Computed values

crystal & space group & case & functional & remark & result & lab value \\
\hline
quartz (silicon(IV) oxide) & P3$_{1}$21, #152 & - & PET-OMat-S+D3(BJ) (machine-learned potential) & without LO-TO splitting & highest zone-center phonon 1128 cm⁻¹ & highest zone-centre phonon 1157 cm⁻¹ (1.5 K, infrared reflectivity fit) \\
tetragonal ordered Hf$_{0.5}$Ti$_{0.5}$O$_{2}$ & P$\bar{4}$m2, #115 & 20 GPa & HSE06 & - & calculated smallest direct gap 4.033 eV & - \\
A-type lanthanum sesquioxide & - & - & PBEsol & - & bulk modulus 124 GPa & bulk modulus 113 GPa (powder, high-pressure equation of state) \\
tetragonal FeCo$_{4}$ & I4/mmm, #139 & +2% axial strain along [100] at fixed cross-section & LDA & - & magnetic moment 1.7 μB per atom & unstrained Fe0.2Co0.8 (alloy): saturation moment per atom 1.95 μB \\
tetragonal TaNbN & P4/nmm, #129 & - & PET-MAD-S 1.6 (machine-learned potential) & - & bulk modulus 244 GPa & - \\
PtCu3Al & R3m & - & EAM (force field) & - & lowest optical phonon at the zone centre (negative if imaginary) 46.44 cm⁻¹ & - \\
Zr3Si3N8 & R3 & -2.4% biaxial strain in the (0001) plane & r2SCAN & - & energy relative to the unstrained cell 15.15 meV/atom; mean in-plane stress, positive in tension -8.699 GPa & - \\
orthorhombic NbNBr & Pmn2$_{1}$, #31 & [100] axis strained uniaxially by +1% & rev-vdW-DF2 & - & density of states within about 0.2 eV of the Fermi level 0.477 states/eV per atom; energy relative to the unstrained cell 0.981 meV/atom; uniaxial stress, positive in tension 1.357 GPa & - \\
monoclinic Ga$_{2}$Al$_{2}$N$_{3}$As & Cm, #8 & - & PBE & - & volume 14 Å³ per atom & - \\
orthorhombic AuCuHgI$_{4}$ & P222, #16 & lattice fixed to that of AgCuHgI$_{4}$ & PBE & - & mean distance to the nearest neighbour 2.713 Å; mean distance from the Au site to its 4 nearest neighbours 2.844 Å & - \\
diopside (CaMgSi2O6) & C2/c & - & LDA & - & shortest distance from Ca to its first shell of neighbours 2.311 Å; longest distance from Ca to its first shell of neighbours 2.653 Å & - \\
Ru₂Hf₂AsP & P-6 & - & SevenNet-0 (machine-learned potential) & without LO-TO splitting & highest zone-center phonon 322 cm⁻¹ & - \\
tetragonal ordered PbS$_{0.2}$Te$_{0.8}$ & I4/mmm, #139 & 1.5 GPa & PBE & - & lattice constant a 4.530 Å; lattice constant c 31.89 Å; density 8.011 g/cm³; mean distance to the nearest neighbour 3.124 Å; shortest distance from S to its first shell of neighbours 2.952 Å; longest distance from S to its first shell of neighbours 3.203 Å & - \\
rhombohedral ordered Ga$_{0.5}$Al$_{0.5}$Sb & R3m, #160 & - & HSE06@PBE & - & calculated band gap 1.1 eV & - \\
monoclinic CuGaW$_{2}$O$_{8}$ & P2, #3 & -1.5% biaxial strain parallel to (001) & PBEsol & - & longest distance from W to its first shell of neighbours 2.034 Å; strain normal to the (001) plane 1.283 % & - \\
orthorhombic Ti$_{2}$CdPb & Pmmm, #47 & -0.75% biaxial strain parallel to (001) & PET-OMAD-S (machine-learned potential) & - & lowest optical phonon at the zone centre (negative if imaginary) 74.47 cm⁻¹ & - \\